Formula; Space group; System; Functional; Result; lab value
monoclinic ScOF; P21/c; -; r2SCAN, of the electrons alone, at long wavelengths; "refractive index (RI) 1.873; birefringence Δn 0.180"; -
YTiNbO6; P21/m; -; DFT-HSE06; calculated bandgap 4.5 eV; -
NaAsF6; R3; -; DFT-HSE06; calculated bandgap 8.2 eV; -
Mo4Ni3Al5B4; Pmm2; -; DFT-r2SCAN; bulk elastic modulus 211 GPa; -
NaBiTi2O6; Pmm2; -; DFT-r2SCAN; magnetization M 0.0 μB per atom; -
rutile ZnF2; P42/mnm; -; DFT-r2SCAN; volume 12 Å3/atom; volume 11.56 Å³/atom (293 K, diffraction)
AuInCl4; C2/c; -; r2SCAN+rVV10; "lowest zone-center optical phonon frequency 13 cm⁻¹; maximum zone-center phonon frequency with LO-TO splitting 328 cm⁻¹"; -
Cs5Ag2Cl4; I4/mmm; -; vdW-DF3-opt2; magnetization M 0.0 μB per atom; -
Ti2AlB2; P-6m2; -; r2SCAN, quasi-harmonic to first order; "r²SCAN orientation-averaged coefficient of linear thermal expansion at 300 K 6.5 ppm/K; average linear thermal expansion coefficient from 300 to 1000 K calculated with r2SCAN 8.0 ppm/K; average Grüneisen parameter at 300 K (r2SCAN) 1.27"; -
Sc4Re5Al3; P-6m2; -; PBEsol, Reuss's bound at 300 K; bulk modulus in the Reuss approximation at 300 K calculated with the PBEsol functional 155.1 GPa; -
Nb6PtCd; Pm-3; -; PBEsol with the coupling to phonons; γ 63.16 mJ/(mol K²); -
AuScS2; P63/mmc; temperature: 300; Boltzmann equation in r2SCAN+rVV10; isotropically averaged lattice contribution to the thermal conductivity at 300 K (vdW-corrected r2SCAN) 6.60 W/m·K; -
(NO2)H3F4; R3; -; BSE on r2SCAN; "linear dichroism in N K-edge XAS 23.284 Mb; redshift of the first nitrogen K-edge peak from the conduction band onset by the Bethe-Salpeter equation 10 eV"; -
YBr3(ClO2)2; P-1; -; r2SCAN+rVV10; "mass density 3.80 g cm⁻³; cohesive energy of the solid 3.12 eV/atom"; -
KYTe2; R-3m; -; G0W0 with spin-orbit coupling; calculated bandgap 2.4 eV; -
Ca2SnO4; Pbam; -; r2SCAN+rVV10; "mass density 4.84 g cm⁻³; energy relative to competing phases -23 meV per atom; cohesive energy of the solid 5.56 eV/atom"; -